{"formula": "Mg3ZnO4", "sg": "P-43m", "xc": "DFT (LDA)", "volume [Å³ per atom]": 11.4}
{"formula": "RhV", "sg": "Pmma", "measured": "RhV (P4/mmm): volume = 13.58 Å³/atom (diffraction)", "xc": "SevenNet-l3i5 (machine-learned potential)", "volume [Å³ per atom]": 13.8}
{"formula": "Na2GeSeTe", "sg": "P21/m", "xc": "DFT-r2SCAN", "volume [Å³ per atom]": 29.2}
{"formula": "Si5Sn", "sg": "Imm2", "case": "-4.5% [001] uniaxial strain", "xc": "DFT-r2SCAN", "volume [Å³ per atom]": 21.8}
{"formula": "FeMnNb4Ta4", "sg": "Cmmm", "xc": "HISS", "volume [Å³ per atom]": 16.4}
{"formula": "MgPb3Sn2Se6", "sg": "C2/m", "case": "at 4 GPa", "xc": "PET-OMat-S (machine-learned potential)", "volume [Å³ per atom]": 25.9}
{"formula": "Ba2PdPtTe2", "sg": "Pc", "xc": "DFT-HSE06", "volume [Å³ per atom]": 29.2}
{"formula": "Ir3Y2Zn", "sg": "R-3m", "xc": "r²SCAN+SOC", "volume [Å³ per atom]": 17.7}
{"formula": "BaF6Si", "sg": "Fm-3m", "measured": "BaF6Si (R-3m): volume = 13.08 Å³/atom (diffraction)", "xc": "PET-MAD-S 1.6 (machine-learned potential)", "volume [Å³ per atom]": 19.7}
{"formula": "orthorhombic IrV", "case": "-0.5% [100] uniaxial strain", "measured": "unstrained IrV (Cmmm): volume = 13.67 Å³/atom (diffraction)", "xc": "SG4", "volume [Å³ per atom]": 13.4}
{"formula": "AuLiO4Sr2", "sg": "P4/mmm", "xc": "SevenNet-0 (machine-learned potential)", "volume [Å³ per atom]": 14.4}
{"formula": "KHg2GaTe4", "sg": "I-42m", "xc": "MACE-MPA-0 (machine-learned potential)", "volume [Å³ per atom]": 37.0}
{"formula": "AlCoCu", "sg": "I4mm", "case": "-3.6% [110] uniaxial strain", "xc": "PET-OMat-S (machine-learned potential)", "volume [Å³ per atom]": 11.8}
{"formula": "B3V2", "sg": "Cmcm", "case": "+2% (001) biaxial strain", "measured": "unstrained B3V2 (Cmcm): volume = 8.41 Å³/atom (diffraction)", "xc": "DFT-r2SCAN", "volume [Å³ per atom]": 8.5}
{"formula": "alpha-quartz GeO2", "sg": "P3121", "measured": "volume = 13.54 Å³/atom (298 K, diffraction)", "xc": "SevenNet-0 (machine-learned potential)", "volume [Å³ per atom]": 14.3}
{"formula": "Al2SSe3Tl2", "sg": "P3m1", "xc": "DFT-PBEsol", "volume [Å³ per atom]": 22.4}
{"formula": "Si7Sn", "sg": "Cmm2", "xc": "rev-vdW-DF2", "volume [Å³ per atom]": 23.2}
{"formula": "AlFe3Ga2", "sg": "P4/mmm", "xc": "DFT-PBEsol", "volume [Å³ per atom]": 11.6}
{"formula": "NbVW", "sg": "Imma", "xc": "vdW-DF2", "volume [Å³ per atom]": 17.3}
{"formula": "Ba2CoAuN", "sg": "P4/mmm", "xc": "DFT-PBEsol", "volume [Å³ per atom]": 22.5}
{"formula": "SnGe6Pb", "sg": "R3m", "xc": "DFT (LDA)", "volume [Å³ per atom]": 25.9}
{"formula": "Li3Cl2At", "sg": "Imm2", "case": "+1.2% biaxial strain in the (001) plane", "xc": "rev-vdW-DF2", "volume [Å³ per atom]": 24.7}
{"formula": "Cu6TaVZn4", "sg": "I4/mmm", "xc": "r²SCAN+SOC", "volume [Å³ per atom]": 12.8}
{"formula": "hcp Ag", "sg": "P63/mmc", "measured": "volume = 17.81 Å³/atom (diffraction)", "xc": "EAM (force field)", "volume [Å³ per atom]": 17.1}